Computed values

ZrRhAl<sub>5</sub> (P4/mmm, no. 123), -2.4% equibiaxial strain in (100), other strain components zero; r2SCAN; average nearest-neighbor distance ⟨d<sub>NN</sub>⟩: 2.562 Å; min. Al–1NN distance: 2.444 Å; longest Al–neighbour distance in the first coordination sphere: 2.916 Å
C<sub>5</sub>H<sub>12</sub>Se<sub>4</sub> (I-4, no. 82); DD-RSH-CAM; computed E<sub>g</sub>^dir: 6.212 eV
ludlockite PbFe<sub>4</sub>As<sub>10</sub>O<sub>22</sub>, biaxial ε<sub>∥</sub> = -1%, (001) plane; HISS (remark: not the ground state); largest single-site spin moment (m<sub>max</sub>): 4.270 μ_B
C<sub>32</sub>H<sub>16</sub>B<sub>2</sub>Co<sub>2</sub>O<sub>8</sub> (P-1, no. 2); rVV10; lattice constant a: 9.234 Å; b-axis length: 12.39 Å; lattice constant c: 12.60 Å; mass per unit volume: 1.614 g/cm3; average nearest-neighbor distance ⟨d<sub>NN</sub>⟩: 1.199 Å; min. C–1NN distance: 1.086 Å; vs experiment: a = 9.226, b = 12.609, c = 12.694 Å (single crystal, 93 K, single-crystal X-ray diffraction, on the paper's own axes)
ordered ScAs<sub>0.5</sub>Sb<sub>0.5</sub> (R-3m, no. 166), +1.5% equibiaxial strain in (10-10), other strain components zero; SCAN; density of states within about 0.2 eV of the Fermi energy: 0.162 states/eV per atom; average Fermi velocity: 6.423 10⁵ m/s
TiCo<sub>6</sub>Si<sub>5</sub> (Cmmm, no. 65), under 1.5 GPa pressure; PBEsol; longest Ti–neighbour distance in the first coordination sphere: 2.802 Å; ΔV/V<sub>0</sub>: -0.645 %
Pb<sub>2</sub>TiO<sub>4</sub> (I4/mmm, no. 139), fixed Ca<sub>2</sub>TiO<sub>4</sub> cell; PBEsol (remark: doubtful); electron effective mass: 0.63 mₑ
Sr<sub>2</sub>ScO<sub>3</sub>F (P4/nmm, no. 129); MS-PBEl; V/N: 16 Å³/atom
TiTaCr<sub>2</sub>N<sub>4</sub> (Pmm2, no. 25), under 4.5 GPa pressure; mBEEF (remark: doubtful); density of states within about 0.2 eV of the Fermi energy: 0.400 states/eV per atom; spin polarisation near the Fermi level: 2.75 %; largest single-site spin moment (m<sub>max</sub>): 2.626 μ_B
MnGaB (Cmmm, no. 65); PBEsol; lowest q = 0 optical phonon frequency ν<sub>opt</sub> (minus sign if imaginary): 67.46 1/cm
Rb2PdH6 (Fm-3m); HSE06; compression modulus: 14 GPa
CBrN (Imm2, no. 44); HSE06+D3; electron effective mass: 0.74 mₑ
AuAl (Cmcm, no. 63); r2SCAN; V/N: 17 Å³/atom
ordered K<sub>0.75</sub>Na<sub>0.25</sub>Cl<sub>2</sub>F (I4/mmm, no. 139); HSE06; mass per unit volume: 2.154 g/cm3; average nearest-neighbor distance ⟨d<sub>NN</sub>⟩: 2.262 Å; lattice constant a: 7.386 Å; lattice constant c: 14.13 Å; mean distance d<sub>avg</sub> of the 4 nearest atoms from the Na site: 2.428 Å
ZnSe (P6<sub>3</sub>/mmc, no. 194); r2SCAN+D3(BJ); mass per unit volume: 6.436 g/cm3; average nearest-neighbor distance ⟨d<sub>NN</sub>⟩: 2.651 Å; lattice constant a: 3.756 Å; lattice constant c: 6.096 Å; shortest Zn–X distance (X any atom): 2.651 Å; vs experiment: ZnSe (stilleite, cubic, F-43m): density = 5.263 g/cm³ (298 K, X-ray cell volume)
InGeS3 (C2/m); r2SCAN+D3(BJ); lattice constant a: 12.29 Å; b-axis length: 3.627 Å; lattice constant c: 10.13 Å; mass per unit volume: 4.174 g/cm3; average nearest-neighbor distance ⟨d<sub>NN</sub>⟩: 2.311 Å; conventional-cell β: 90.52 deg
KVN2 (Fd-3m); SG4; lowest q = 0 optical phonon frequency ν<sub>opt</sub> (minus sign if imaginary): -145.2 1/cm; birefringence (n<sub>e</sub> − n<sub>o</sub>): 0.000
V4AuAlSi2 (P-6m2); r2SCAN; density of states within about 0.2 eV of the Fermi energy: 0.706 states/eV per atom; VRH shear modulus G: 34.21 GPa; aggregate Young's modulus Y (VRH): 94.64 GPa; elastic stiffness coefficient c<sub>11</sub>: 146.2 GPa; elastic stiffness coefficient c<sub>12</sub>: 124.2 GPa; elastic stiffness coefficient c<sub>13</sub>: 118.6 GPa
MoFeGa (I4mm); PET-OMat-S (machine-learned potential); enthalpy of formation: -0.1 eV/atom
Lu<sub>2</sub>Ge<sub>2</sub>O<sub>5</sub> (P-3m1, no. 164), fixed Sc<sub>2</sub>Ge<sub>2</sub>O<sub>5</sub> cell; HSE06; computed E<sub>g</sub>^dir: 1.568 eV; median photon energy of the optical transitions: 6.019 eV
AlB2-type TaB<sub>2</sub>, +3.6% strain applied along the [11-20] axis; r2SCAN; lowest q = 0 optical phonon frequency ν<sub>opt</sub> (minus sign if imaginary): 350.2 1/cm
MnP-type MoAs (Pnma); PET-MAD-S 1.6 (machine-learned potential); V/N: 16 Å³/atom
corundum-type Mg4Ta2O9 (P-3c1), +1.5% biaxial strain in the (0001) plane, other dimensions held; B3LYP; computed E<sub>g</sub>^dir: 6.145 eV
BaCu<sub>4</sub>Sb<sub>2</sub> (R-3m, no. 166); PET-MAD-S 1.6 (machine-learned potential); V/N: 20 Å³/atom